First-principles data

With GGA-PBE, we obtain for the (10-10) surface plane of PtCuSn2 intermetallic [P-3m1] (10.6 Å film) a work function of 4.4 eV.
With GGA-PBEsol, we obtain for RbC2N3 [Pbcm] a unit-cell parameter a of 8.548 angstrom, a b of 6.502 angstrom, a mass density of 2.382 g/cm³, an average nearest-neighbor distance ⟨dNN⟩ of 1.488 angstrom and a minimum nearest-neighbour distance of 1.177 angstrom. Experiment gives it a = 8.561, b = 6.617, c = 7.651 Å (diffraction, on the paper's own axes).
With r2SCAN+D4, we obtain for the (001) surface plane of theta-aluminium oxide (10.9 Å film) a computed VBM–CBM gap of 3.5 eV. Measurements on bulk Al2O3 (θ, C2/m) find a band gap of 7.4 eV.
Calculations on the (110) surface of rock-salt AgCl [Fm-3m] (3.8 Å film) with HSE yield a valence band maximum below the vacuum level of 7.0 eV. Experimentally, AgCl (Fm-3m) has an ionisation energy of 7.55 eV (UPS).
With r2SCAN+D4, we obtain for the neutral V_Se defect in BiSbSeTe2 [P-1] (30-atom cell) a computed energy separation between the highest filled and lowest empty states of 0.126 eV.
With GGA-PBE, we obtain for the (110) surface of chalcopyrite CuInS2 [I-42d] (3.9 Å film) a computed direct gap Eg,dir of 1.341 eV. Measurements on bulk CuInS2 (chalcopyrite, I-42d) find a band gap of 1.53 eV.
With r²SCAN, we obtain for the neutral V_Pb defect in lead titanium tantalum oxide (Pb2TiTaO6) [P4/mmm] (30-atom cell, from the pure elements) a formation enthalpy of -1.5 eV.
Calculations on the (111) surface of cubic SrF2 [Fm-3m] (6.8 Å film) with GGA-PBE yield an electron affinity of 1.4 eV.
Calculations on Sn substituting for Al in A15 Nb3Al [Pm-3n] (1 in 8) with GGA-PBEsol yield a density of states within about 0.4 eV of the Fermi energy of 1.240 states/eV per atom.
Calculations on Ag12In2GaSn [I4/mmm] with rSCAN (remark: doubtful: it includes the strain energy of another functional's geometry) yield an E_f of 0.0 eV atom⁻¹.
With PET-OMat-S (machine-learned potential), we obtain for yttrium platinum bismuth antimonide (Y2Pt2BiSb) [R3m] a K0 of 94 GPa.
Calculations on the Zr_Na defect in NaBi intermetallic [P4/mmm] (1 in 16) with GGA-PBE yield a density of states within about 0.4 eV of the Fermi energy of 0.403 states/eV per atom.
Calculations on an ultrathin sheet of titanium tin selenide (TiSn3Se8) [P2/m] (1 layer) with PBE+D3(BJ) yield an E_f of -0.4 eV atom⁻¹.
Calculations on Te substituting for Sb in CaZn2Sb2 [P-3m1] (1 in 12) with GGA-PBEsol yield a ΔE_sub of -0.1 eV.
With LDA, we obtain for the (010) surface of Ga6PAs5 [Cm] (12.1 Å film) a computed VBM–CBM gap of 0.9 eV.
With r²SCAN, we obtain for scheelite-type BaWO4 [I41/a] a K0 of 63 GPa. Measurements on BaWO4 (I41/a) find a bulk modulus of 52 GPa (scheelite, 300 K, powder x-ray diffraction under pressure).
With LDA, we obtain for the (11-20) surface of Ga2AlPAs2 [P3m1] (5.9 Å film) a computed direct gap Eg,dir of 0.489 eV.
With GGA-PBE, we obtain for the (100) surface plane of monoclinic cobalt monogermanide (11.6 Å film) an average nearest-neighbor distance ⟨dNN⟩ of 2.371 angstrom, a geometric slab thickness excluding atomic radii of 10.21 angstrom and a minimum nearest-neighbour distance of 2.304 angstrom.
With LAK, we obtain for the Sb_Si defect in stishovite (silicon dioxide) [P4_2/mnm] (1 in 8) (remark: doubtful: it includes the strain energy of another functional's geometry) a ΔE_sub of 7.9 eV.
Calculations on Al3AsSb2 [Imm2] with rSCAN (remark: doubtful: it includes the strain energy of another functional's geometry) yield an E_f of -0.4 eV atom⁻¹.
Calculations on cobalt nickel silicide (CoNiSi2) [Pmc2_1] with rev-vdW-DF2 (remark: doubtful: it includes the strain energy of another functional's geometry) yield an E_f of -0.5 eV atom⁻¹.
Calculations on a sheet of BiSbSe2Te [R-3m] (3 layers) with HSE yield a computed VBM–CBM gap of 0.8 eV. As measured, bulk BiSbSe2Te (tetradymite solid solution, R-3m) has a band gap of 0.3 eV (77 K, scanning tunneling spectroscopy).
With GGA-PBEsol, we obtain for A15 Mo3Al a unit-cell parameter a of 4.916 angstrom. In experiments on it, a = 4.95 Å (A15).
Calculations on the neutral Se_S defect (site 2 of 3) in a sheet of Hf2ZrSeS5 (36-atom cell) with GGA-PBEsol yield a thickness t measured between outermost atomic centres of 3.078 angstrom, an average displacement of first-nearest-neighbor atoms away from the defect site of 0.014 angstrom and a maximum change in position of a host atom of 0.024 angstrom.
Calculations on a neutral N interstitial in TaNb2N3 [P-6m2] (24-atom cell) with r²SCAN (remark: doubtful) yield a density of states within about 0.4 eV of the Fermi energy of 0.192 states/eV per atom.
With r²SCAN, we obtain for B substituting for C in Nb2CN [Imm2] (12.5% B) a density of states within about 0.4 eV of the Fermi energy of 0.526 states/eV per atom.
Calculations on InGaCdO4 [R3m] with MACE-MPA-0+D3(BJ) (machine-learned potential) yield a V/N of 13 Å³/atom.
With rev-vdW-DF2, we obtain for Ta substituting for Hf in WHfSTe3 [P3m1] (1 in 4) a unit-cell parameter a of 3.575 angstrom, an average of the 3 shortest interatomic distances from the doping site of 2.515 angstrom and a lattice volume change on a per-atom basis of -1.449 %.
Calculations on the neutral Nb_Ti defect in TiNbAl6 intermetallic [Cmmm] (48-atom cell, from the pure elements) with LDA (remark: doubtful: it includes the strain energy of another functional's geometry) yield a formation enthalpy of -0.1 eV.
Calculations on yttrium monochloride [R-3m] with PBE+D3(BJ) yield a V/N of 27 Å³/atom.
With LDA, we obtain for a sheet of AgAlCl4 [C2/m] (4 layers) a computed direct gap Eg,dir of 2.814 eV.
Calculations on SnSi4 [Cm] with GGA-PBE yield a unit-cell parameter a of 13.35 angstrom, a b of 4.025 angstrom and a c-axis length of 9.854 angstrom.